Computed values

According to DFT (LDA), hcp cadmium [P6₃/mmc, #194] (under an applied pressure of 6 GPa) has a lowest optical phonon at the zone centre (negative if imaginary) of 52.83 cm⁻¹. According to MACE-MPA-0 (machine-learned potential), Ag1 Ba2 Sb1 [Fm-3m, #225] (biaxially strained by +1% in the (110) plane, cell otherwise fixed) has a lowest optical phonon at the zone centre (negative if imaginary) of 55.24 cm⁻¹. According to DFT-r2SCAN, a sheet of ordered In₀.₅Ga₀.₅Se has a lowest optical phonon at the zone centre (negative if imaginary) of 47.68 cm⁻¹. At the PET-OMat-S (machine-learned potential) level, Ag1 Co2 [P-3m1, #164] shows a lowest optical phonon at the zone centre (negative if imaginary) of 71.33 cm⁻¹. At the MACE-MPA-0 (machine-learned potential) level, Li1 Na2 O4 Sb1 [P-6m2, #187] shows a lowest optical phonon at the zone centre (negative if imaginary) of 95.88 cm⁻¹. According to WC, a sheet of Cd2 Cl6 Zn1 (+3.6% in-plane biaxial strain) has a lowest optical phonon at the zone centre (negative if imaginary) of 46.47 cm⁻¹. According to DFT-PBEsol, ReMoO6 [P4mm] has a lowest optical phonon at the zone centre (negative if imaginary) of 53.25 cm⁻¹. According to DFT (LDA), beta-SnSe [Cmcm] (+2% biaxial strain in the (010) plane) has a lowest optical phonon at the zone centre (negative if imaginary) of -52.00 cm⁻¹. At the GFN1-xTB (tight binding) level, ordered InP₀.₅As₀.₅ [Pm, #6] shows a lowest optical phonon at the zone centre (negative if imaginary) of 11.00 cm⁻¹. According to PET-OMAD-S (machine-learned potential), Cl2 Cu3 P2 Sb1 [Fmm2, #42] has a lowest optical phonon at the zone centre (negative if imaginary) of -46.12 cm⁻¹. At the PET-OMat-S (machine-learned potential) level, ThPt2Si2 [I4/mmm] (on the lattice of ThNi2Si2) shows a lowest optical phonon at the zone centre (negative if imaginary) of 93.27 cm⁻¹. At the DFT-r2SCAN level, NaMgF3 [Pnma] (+0.75% biaxial strain in the (001) plane) shows a lowest optical phonon at the zone centre (negative if imaginary) of 99.25 cm⁻¹, a mean electronic relative permittivity of 1.900 and a long-wavelength refractive index (mean over directions) of 1.378. In experiments on unstrained NaMgF3 (Pnma), the refractive index is 1.364 (at 589 nm, 298 K, mean refractive index in sodium light). According to PET-MAD-S 1.6 (machine-learned potential), ruthenium (under an applied pressure of 8 GPa) has a lowest optical phonon at the zone centre (negative if imaginary) of 196.8 cm⁻¹. At the DFT-PBEsol level, SbAlN2 [Pmc21] shows a lowest optical phonon at the zone centre (negative if imaginary) of 91.56 cm⁻¹. At the rigid-ion Morse (force field) level, tetragonal barium titanate [P4mm, #99] (-0.75% isotropic strain within the (001) plane) (remark: doubtful) shows a lowest optical phonon at the zone centre (negative if imaginary) of 193.2 cm⁻¹. According to DFT-r2SCAN, Na2PtO2 [Immm] (+1% uniaxial strain along [001]) has a lowest optical phonon at the zone centre (negative if imaginary) of 134.0 cm⁻¹, a mean electronic relative permittivity of 4.133 and a long-wavelength refractive index (mean over directions) of 2.033.